Task: estimate the PET-OMAD-S (machine-learned potential) result for Cu3Sn [P6_3/mmc].
Answer: cell volume per atom 14 Å³ per atom
Experimentally, Cu3Sn (Cmcm) has a volume of 14.29 Å³/atom (293 K, diffraction).

Task: estimate the B3LYP result for ordered In0.25Ga0.75Sb [P-43m] (-1.5% (111) biaxial strain) (remark: doubtful: the run may have ended in a false, metastable or unconverged electronic or spin state).
Answer: calculated band gap 0.6 eV
Experiment gives unstrained In0.25Ga0.75Sb (alloy, F-43m) a band gap of 0.5 eV (polycrystal, 300 K, electrical and optical).

Task: estimate the PBE result for ordered In0.75Al0.25N [P-43m].
Answer: cell volume per atom 15 Å³ per atom

Task: estimate the LDA result for CaRuO2Se [P4/mmm] (at 5 GPa).
Answer: density of states within about 0.2 eV of the Fermi energy 0.484 states/eV per atom